DFT results

According to GGA-PBE, spinel CoRh$_{2}$O$_{4}$ (under biaxial strain of -2.25% in the (001) plane, other dimensions fixed) (remark: doubtful) has a strain energy per atom of 16.02 meV per atom.

At the GGA-PBEsol level, PbTiO$_{3}$ in R3m, rhombohedral (remark: without LO-TO splitting) shows a highest phonon wavenumber at q = 0 (without LO–TO splitting) of 564 cm^-1. In the lab, PbTiO3 (tetragonal perovskite, P4mm) shows a highest zone-centre phonon of 626.8 cm⁻¹ (ceramic, 300 K, unpolarised Raman).